DFT results

When gamma-Si$_{3}$N$_{4}$ (space group Fd$\bar{3}$m) (biaxial ε$_{∥}$ = -0.75%, (001) plane) is calculated with MACE-MPA-0 (machine-learned potential), the average volume per atom is 8.4 Å3/atom. In the lab, unstrained Si3N4 (P63/m) shows a volume of 10.39 Å³/atom (150 K, diffraction).

We ran PBE on KAg$_{3}$Li$_{4}$S$_{4}$ (space group P$\bar{4}$3m) and found that its formation energy per atom is -0.72 eV per atom.

When ordered GaTe$_{0.25}$Se$_{0.25}$S$_{0.5}$ (space group P3m1) is calculated with PET-OMAD-S+D3(BJ) (machine-learned potential), the stiffness matrix element C44 is 11.67 GPa.

We ran PET-OMAD-S (machine-learned potential) on B2 CoGa (uniaxially strained by -3.6% along [110]) and found that its average volume per atom is 11.4 Å3/atom. In experiments on unstrained CoGa (Pm-3m), the volume is 11.92 Å³/atom (diffraction).

We ran mBJ on Zr$_{3}$Si$_{3}$N$_{8}$ (space group R3) and found that its computed band gap E$_{g}$ is 3.22 eV.

We ran r²SCAN on ZrVF$_{6}$ (space group Fm$\bar{3}$m) and found that its Poisson's ratio from the Hill-averaged bulk and shear moduli is 0.321.

When ordered In$_{0.5}$Ga$_{0.5}$P$_{0.5}$As$_{0.5}$ (space group P3m1) is calculated with LDA (remark: without LO-TO splitting), the highest-frequency Γ mode without LO–TO splitting is 349 1/cm.

When LiHAs$_{2}$O$_{6}$ (space group R32) is calculated with PBE+D3(BJ), the average electron effective mass is 0.22 m0.